Within WC, La2YAl3O9 in P-3m1, no. 164 (remark: doubtful: it includes the strain energy of another functional's geometry) is found to have a formation energy of -3.4 eV per atom.
C14 TaCo2 in P63/mmc was studied in GGA-PBEsol, where its formation energy equals -0.3 eV per atom.
Within GGA-PBE, PbBeS2 in R3m, no. 160 (remark: doubtful: it includes the strain energy of another functional's geometry) is found to have a formation energy of -0.5 eV per atom.
Within r²SCAN, BaBi2 in Cmcm is found to have a formation energy of -0.8 eV per atom.
Within PET-OMat-S (machine-learned potential), antifluorite K2ReCl6 is found to have a formation energy of -1.5 eV per atom. In experiments on it, the formation enthalpy is -1333 kJ/mol, or -1.535 eV/atom (solution thermochemistry).
Within GGA-PBE, ScNbO4 in P-4m2, no. 115 is found to have a formation energy of -3.0 eV per atom.
Within rev-vdW-DF2, SnWSeTe3 in P3m1 is found to have a formation energy of 0.0 eV per atom.
WNbS2Se2 in P-6m2, no. 187 was studied in MACE-MPA-0 (machine-learned potential) (remark: doubtful: it includes the strain energy of another functional's geometry), where its formation energy equals -0.8 eV per atom.
Within LDA, GaNbS4 in P2/m (remark: doubtful: it includes the strain energy of another functional's geometry) is found to have a formation energy of -0.8 eV per atom.
NiAl3 in C2/m was studied in GGA-PBEsol, where its formation energy equals -0.2 eV per atom. As measured, NiAl3 (orthorhombic, Pnma) has a formation enthalpy of -150.6 kJ/mol (298 K).
ordered In0.5Ga0.5As in P3m1, no. 156 was studied in PET-OMat-S+D3(BJ) (machine-learned potential), where its formation energy equals -0.2 eV per atom.
Pd2GeSi in Pmc21 was studied in GGA-PBEsol, where its formation energy equals -0.6 eV per atom.
Within GGA-PBEsol, Zn2MnGe2 in Imm2 is found to have a formation energy of 0.2 eV per atom.
Within PBEsol+D3(BJ), AgAlCl2Br2 in Cm (remark: doubtful: it includes the strain energy of another functional's geometry) is found to have a formation energy of -1.1 eV per atom.
LiAg2Ge in Fm-3m was studied in PBEsol+D3(BJ) (remark: doubtful: it includes the strain energy of another functional's geometry), where its formation energy equals -0.2 eV per atom.
MgAg in R-3m, no. 166 was studied in GGA-PBEsol, where its formation energy equals -0.1 eV per atom. In experiments on MgAg (Pm-3m), the formation enthalpy is -36.9 kJ/mol (at 273 K, by solution calorimetry).
PbGeSSe in Pm, no. 6 was studied in LDA (remark: doubtful: it includes the strain energy of another functional's geometry), where its formation energy equals -0.4 eV per atom.
Within LDA, GaVS2Se2 in P2/m, no. 10 (remark: doubtful: it includes the strain energy of another functional's geometry) is found to have a formation energy of -0.6 eV per atom.
Within LDA, Y2CoMnO6 in P-6m2, no. 187 (remark: doubtful: it includes the strain energy of another functional's geometry) is found to have a formation energy of -2.9 eV per atom.
Within PBE+D3(BJ), AlBNAs in P-6m2, no. 187 is found to have a formation energy of -0.1 eV per atom.
Within SevenNet-l3i5 (machine-learned potential), Cd3InScO6 in R3m, no. 160 is found to have a formation energy of -1.6 eV per atom.
ordered Ge0.75Si0.25 in Cm, no. 8 was studied in r2SCAN+SOC (remark: doubtful: it includes the strain energy of another functional's geometry), where its formation energy equals 0.0 eV per atom.
Within GGA-PBE, GeS in P63mc, no. 186 is found to have a formation energy of -0.1 eV per atom. In the lab, GeS (orthorhombic, Pnma) shows a formation enthalpy of -69 kJ/mol.
Within r²SCAN, SbO2 in Fm-3m, no. 225 (remark: doubtful) is found to have a formation energy of -1.1 eV per atom. In the lab, Sb2O4 (phase not stated) shows a formation enthalpy of -213 kcal/mol (298 K).
NbReS2Se2 in P3m1 was studied in PBE+D3(BJ), where its formation energy equals -0.7 eV per atom.
Within r²SCAN, Tl2LiSbI6 in Fm-3m, no. 225 is found to have a formation energy of -0.8 eV per atom.
Within GGA-PBEsol, Mn3InC in Pm-3m, no. 221 is found to have a formation energy of 0.0 eV per atom.
Within GGA-PBEsol, Y2ZnSe4 in Fd-3m, no. 227 is found to have a formation energy of -1.5 eV per atom.
Ta3CP2 in R32 was studied in BLYP, where its formation energy equals -0.4 eV per atom.
LaAg2 in P6/mmm, no. 191 was studied in LDA, where its formation energy equals -0.3 eV per atom.
In3B3N5P in P-6m2, no. 187 was studied in rev-vdW-DF2, where its formation energy equals 0.8 eV per atom.
Ti2TaVO8 in Cmm2 was studied in GGA-PBE (remark: doubtful: it includes the strain energy of another functional's geometry), where its formation energy equals -2.8 eV per atom.